crystal; space group; system; theory; remark; result; experiment
trigonal ordered Hg0.5Zn0.5Se; P3m1; biaxially strained by +1% in the (0001) plane, cell otherwise fixed; PBEsol; -; "strain energy 1.735 meV atom⁻¹; avg. in-plane stress (+ = tension) 1.168 GPa"; -
rhombohedral MgGePBi; R3m; using the MgGePSb cell parameters; PBE; -; calculated energy gap 0.00 eV; -
Y2Mn2O7; Fd-3m; -0.75% biaxial strain in the (001) plane; PBEsol; -; CBM effective mass 0.78 mₑ; -
orthorhombic Sc2B2SbP3; Fmm2; using the Al2B2SbP3 cell parameters; r²SCAN; -; electronic density of states near the Fermi level (within about 0.2 eV) 0.246 states/eV per atom; -
fcc Pb; -; -; LAK; -; "electronic density of states near the Fermi level (within about 0.2 eV) 0.538 states/eV per atom; Fermi velocity averaged over the Fermi surface 13.12 10⁵ m/s"; -
orthorhombic Al6InP5As2; Imm2; -; r²SCAN; doubtful: it includes the strain energy of another functional's geometry; heat of formation -0.65 eV/atom; -
BaSi; Cmcm; -; rSCAN; -; calculated energy gap 0.00 eV; -
CaF2-type NiSi2; -; [001], [110] shear strain component = +2.25%; revPBE; -; "electronic density of states near the Fermi level (within about 0.2 eV) 0.307 states/eV per atom; Fermi velocity averaged over the Fermi surface 6.746 10⁵ m/s"; -
19H-SiC; -; uniaxial strain ∥ [0001]: +4.5%; PBEsol; doubtful; strain energy 32.74 meV atom⁻¹; -
orthorhombic Co4Nb2TaTi; Amm2; uniaxial strain ∥ [001]: +1.6%; PBE; -; calculated energy gap 0.00 eV; -
monoclinic Ni4Fe3Mn; P2/m; under biaxial strain of -0.75% in the (001) plane; PBEsol; -; "electronic density of states near the Fermi level (within about 0.2 eV) 0.947 states/eV per atom; spin polarization near the Fermi level 16.44 %; maximum site-projected spin moment 2.478 μB; strain energy 1.780 meV atom⁻¹; avg. in-plane stress (+ = tension) -3.279 GPa"; -
orthorhombic ordered SrZr0.5Ti0.5O3; Pmm2; under 8 GPa; r²SCAN; -; V/N 12.7 Å3/atom; -
GeTaCSn; P3m1; at 4 GPa; PET-MAD-S 1.6 (machine-learned potential); -; V/N 18.8 Å3/atom; -
orthorhombic TiSi; Cmmm; input structure: Amm2 (No. 38); PET-OMat-S (machine-learned potential); -; V/N 14.6 Å3/atom; -
cubic FeSi; Fm-3m; -; revPBE; not the ground state; calculated energy gap 0.00 eV; "FeSi (cubic, P213): band gap = 0.06 eV (approximate, below 100 K; gap closes at higher temperature)"
trigonal Al3NPAs; P3m1; using the Ga3NPAs cell parameters; HSEsol; -; calculated energy gap 0.00 eV; -
Ta; Im-3m; -; revPBE; -; V/N 18.5 Å3/atom; volume = 18.06 Å³/atom (diffraction)
orthorhombic Hf2PbSrO6; Amm2; uniaxial strain ∥ [010]: -0.8%; HSE06@PBE; -; calculated energy gap 4.60 eV; -
cristobalite-like BPO4; -; -; MACE-MPA-0 (machine-learned potential); -; lowest optical-branch frequency at the BZ center (negative for an imaginary mode) 207.5 cm⁻¹; -
spinel VMg2O4; -; -; LDA; -; net spin moment 0.14 μB/atom; -
PtHfSSe3; -; freestanding sheet; PBE; -; calculated direct gap E_g,dir 0.812 eV; -
tetragonal Sn3S2Te; I4/mmm; -; PBE; -; V/N 27.8 Å3/atom; -
ZrN; P63/mmc; +2.25% biaxial strain in the (10-10) plane; PET-OMat-S (machine-learned potential); -; V/N 12.5 Å3/atom; unstrained ZrN (Fm-3m): volume = 11.99 Å³/atom (diffraction)
hexagonal BaAs2; P6/mmm; -; PBEsol; -; V/N 27.5 Å3/atom; BaAs2 (Pc): volume = 28.99 Å³/atom (diffraction)
PtIrGeSi; Pmn21; -1% uniaxial strain along [010]; PBE; -; "electronic density of states near the Fermi level (within about 0.2 eV) 0.145 states/eV per atom; strain energy 1.368 meV atom⁻¹; stress along the uniaxial loading direction (positive for tension) -2.809 GPa"; -
tetragonal TaBiLaKO6; P4mm; -; AM05; -; orientationally averaged effective hole mass (harmonic average) 0.851 mₑ; -
hexagonal Ru3LaGeSi; P63/mmc; -; PBE; doubtful: it includes the strain energy of another functional's geometry; E − E(P-6c2 ordering) 6.780 meV atom⁻¹; -
wurtzite-derived ZnSiN2; -; +1.5% strain along the [100] axis, no transverse cell relaxation; HSE06@PBE; -; calculated energy gap 4.74 eV; -
trigonal NiPtRu2; P3m1; -; PBEsol; -; heat of formation 0.03 eV/atom; -
orthorhombic ordered W0.75Mo0.25Se1.5Te0.5; Pmm2; uniaxial strain ∥ [001]: +2%; PBEsol; -; calculated energy gap 0.72 eV; -
rhombohedral In2Te2S; R3m; -; LDA; -; electronic density of states near the Fermi level (within about 0.2 eV) 0.329 states/eV per atom; -
cubic ordered Mg0.75Zn0.25O; Pm-3m; -; PBEsol; -; ε_s 12.7; -